Computed values

We ran HSE06 on CuRbTe [#129] (biaxially strained by +1% in the (001) plane, cell otherwise fixed) and found that its computed smallest direct gap is 1.162 eV.
We ran PBE+D3(BJ) on Sn4S5Se3 [P3m1] (+2% biaxial strain in the (0001) plane) and found that its hole mass (harmonic mean over directions) is 0.691 m_e, its energy relative to the unstrained cell is 7.463 meV/atom and its mean in-plane stress, positive in tension is 2.534 GPa.
We ran PBE on tetragonal STO (remark: without LO-TO splitting) and found that its highest zone-center phonon frequency is 790 cm-1. When SrTiO3 (cubic perovskite, Pm-3m) is measured, the highest zone-centre phonon is 544 cm⁻¹ (single crystal, 300 K, infrared ellipsometry).
We ran rigid-ion Morse (force field) on SnAl2SrO6 [#121] and found that its lowest optical phonon at the zone centre (negative if imaginary) is -167.4 cm⁻¹.
When ordered Sc0.5Ga0.5N [#74] is calculated with PBEsol, the volume is 10.4 Å³/atom.
We ran r2SCAN on FeVP [#216] (remark: without LO-TO splitting) and found that its highest zone-center phonon frequency is 372 cm-1.
When Hf2PbBaO6 [#123] ([100], [001] shear strain component = +5.4%) is calculated with PBEsol, the energy relative to the unstrained cell is 10.30 meV/atom and the shear stress is 4.365 GPa.
We ran PBEsol on NiFe [Pm-3m] and found that its density of states within about 0.2 eV of the Fermi level is 1.565 states/eV per atom, its spin polarisation near the Fermi level is -82.53 % and its largest spin moment on one atom is 2.683 μB. When Fe0.5Ni0.5 (alloy, Fm-3m) is measured, the ordered moment is 2.6 μB (for Fe, neutron diffraction and magnetometry).
When CoFe2O4 (cobalt ferrite) [#227] (ε_biax = -1% in the (001) plane) is calculated with PBE, the net magnetic moment is 0.71 μB/atom. In the lab, unstrained CoFe2O4 (inverse spinel, Fd-3m) shows a saturation moment per atom of 0.529 μB (extrapolated to 0 K).
When NbTeF2 [#123] (ε_biax = +2.4% in the (001) plane) is calculated with PBEsol, the strain normal to the (001) plane is -0.369 %.
When ordered In0.8Al0.2As [#119] (-1.6% axial strain in the [100] direction) is calculated with PBEsol, the energy relative to the unstrained cell is 1.760 meV/atom and the uniaxial stress, positive in tension is -1.262 GPa.
We ran LDA on Ge2ScGaTe5 [#156] and found that its density of states within about 0.2 eV of the Fermi level is 0.332 states/eV per atom.
We ran GFN1-xTB (tight binding) on CuPt-ordered In0.5Ga0.5P [#160] (at 1.5 gigapascals) and found that its volume is 23.6 Å³/atom.
When Sr3O2S [#164] is calculated with PBEsol, the volume is 19.8 Å³/atom.
When CoMnSSe [R3m] is calculated with PBE+rVV10L, the density of states within about 0.4 eV of the Fermi level is 0.625 states/eV per atom, the spin polarisation near the Fermi level is -13.47 % and the largest spin moment on one atom is 3.587 μB.
When Nb5TaN6 [#189] (ε_biax = -1.6% in the (0001) plane) is calculated with CHGNet 0.3.0 (machine-learned potential), the energy relative to the unstrained cell is 3.319 meV/atom and the mean in-plane stress, positive in tension is -3.469 GPa.
When TiZr2GeO8 [#8] (ε_biax = +1% in the (100) plane) is calculated with rigid-ion Morse (force field), the volume is 13.5 Å³/atom.
We ran rev-vdW-DF2 on SnWSe4 [#187] (ε_biax = -2.4% in the (0001) plane) (remark: doubtful) and found that its energy relative to the unstrained cell is 10.54 meV/atom.
When CuTa [#166] is calculated with r2SCAN, the volume is 15.4 Å³/atom.
We ran PBE on Mg2Ni3Pd3N2 [#99] and found that its density is 7.369 g/cm³, its mean distance to the nearest neighbour is 2.123 Å, its lattice constant a is 4.022 Å, its lattice constant c is 7.970 Å and its mean distance from the Mg site to its 12 nearest neighbours is 2.836 Å.
When ScLaMgO4 [#107] (same cell size and shape as MgLaLuO4) is calculated with SCAN (remark: doubtful), the hole mass (harmonic mean over directions) is 2.122 m_e.
When Ba2AgInO4 [P4/mmm] is calculated with PBE, the lattice constant a is 4.201 Å, the lattice constant c is 8.688 Å, the density is 6.079 g/cm³ and the mean distance to the nearest neighbour is 2.259 Å.
We ran PBE on beta-tin silicon and found that its volume is 15.2 Å³/atom. When Si (Fd-3m) is measured, the volume is 20.02 Å³/atom (300 K, diffraction).
We ran rVV10 on MgHfAs2 [I-42d] and found that its computed band gap is 1.19 eV.
When ordered Mg0.375Cd0.5Hg0.125Se [#6] (biaxially strained by +2% in the (010) plane, cell otherwise fixed) is calculated with LDA, the hole mass (harmonic mean over directions) is 0.226 m_e, the energy relative to the unstrained cell is 7.107 meV/atom and the mean in-plane stress, positive in tension is 2.234 GPa.
When ordered VTa0.5Nb0.5O4 [#6] (ISPIN = 1) is calculated with r2SCAN+rVV10, the density of states within about 0.4 eV of the Fermi level is 0.698 states/eV per atom.
When Hf3S5Se [#156] is calculated with PET-OMat-S+D3(BJ) (machine-learned potential), the shear modulus (Hill average) is 28.91 GPa, the Young's modulus (Hill average) is 70.52 GPa, the elastic constant C11 is 136.0 GPa, the elastic constant C12 is 29.31 GPa, the elastic constant C13 is 11.19 GPa and the elastic constant C33 is 50.43 GPa.
We ran PBEsol on NaI [Fm-3m] and found that its hole mass (harmonic mean over directions) is 0.735 m_e.
When Y2Al3N5 [R-3m] is calculated with AM05, the computed band gap is 0.51 eV.
When MoTiCN [#156] (-1% axial strain in the [1-100] direction) is calculated with PBE, the density of states within about 0.2 eV of the Fermi level is 0.370 states/eV per atom, the energy relative to the unstrained cell is 1.537 meV/atom and the uniaxial stress, positive in tension is -4.659 GPa.
When rock-salt strontia (+1% axial strain in the [001] direction) is calculated with HSE06@PBE, the computed smallest direct gap is 5.065 eV. Experiment gives unstrained SrO (NaCl structure, Fm-3m) a smallest direct gap of 5.79 eV (2 K, at X).
When Sn6Cu5Au [#164] is calculated with PET-OMat-S (machine-learned potential), the volume is 20.1 Å³/atom.